Within GGA-PBEsol, BaAlGeH in P3m1 (-2% biaxial strain in the (0001) plane) (remark: doubtful) is found to have a direction-averaged hole mass mh (harmonic mean) of 0.242 m₀.
Within PET-OMAD-S (machine-learned potential), half-Heusler ScNiBi is found to have a volume per atom of 19.5 A^3/atom.
In the lab, unstrained NbC (Fm-3m) shows a volume of 11.16 Å³/atom (diffraction). Within GGA-PBEsol, rock-salt niobium monocarbide (biaxial ε∥ = -1.6%, (001) plane) is found to have a volume per atom of 10.7 A^3/atom.
tetragonal ScInN2 in P-4m2 (biaxial ε∥ = +2%, (001) plane) was studied in HSE06 hybrid DFT, where its theoretical Eg (direct) equals 3.034 eV.
Within EAM (force field), tetragonal Ta2AgAl5 in P4/mmm is found to have a minimum optical phonon frequency ω_min at the Γ point (imaginary modes negative) of 60.88 1/cm.
Within GGA-PBEsol, tetragonal Zn2SSe in P-4m2 is found to have a theoretical Eg (direct) of 1.546 eV.
tetragonal RuPdSi2 in P4/mmm was studied in DFT-LDA, where its electronic density of states near the Fermi level (within about 0.2 eV) equals 0.432 states/eV per atom and its average Fermi velocity equals 5.244 10⁵ m/s.
Within GGA-PBEsol, rhombohedral Ta2VB6 in R-3m is found to have a ρ of 10.19 g cm⁻³, an average nearest-neighbor distance ⟨dNN⟩ of 1.953 Å, an a of 5.289 Å, a unit-cell parameter c of 9.643 Å, a mean Ta–neighbor distance (12 nearest neighbors) of 2.388 Å and a mean V–neighbor distance (12 nearest neighbors) of 2.381 Å.
fluorite-type platinum dialuminide in Fm-3m ((110) plane strained biaxially by +2.4%, remaining dimensions unchanged) was studied in EAM (force field), where its energy difference ΔE with respect to the unstrained lattice equals 11.08 meV/atom and its average in-plane normal stress (+ tensile, − compressive) equals 3.584 GPa.
Experimentally, unstrained CaO (Fm-3m) has a volume of 13.97 Å³/atom (293 K, diffraction). CaO (quicklime) (biaxial ε∥ = +1.2%, (001) plane) was studied in GGA-PBE, where its volume per atom equals 14.4 A^3/atom.
In the lab, Nb2C (hcp, P63/mmc) shows a resistivity of 65 μΩ cm (298 K). trigonal Nb2C (diniobium carbide) in P-3m1 was studied in r2SCAN meta-GGA, where its ρab (phonon-limited, 300 K) equals 24.56 μΩ-cm, its phonon-limited resistivity along the c axis at 300 K equals 20.38 μΩ-cm, its dimensionless electron–phonon coupling λel-ph equals 0.207 and its electron MFP at 300 K equals 12.99 nm.
Within PET-MAD-S 1.6 (machine-learned potential), Nb4Ru2CN in P-3m1 (remark: without LO-TO splitting) is found to have a top zone-centre optical mode of 591 1/cm.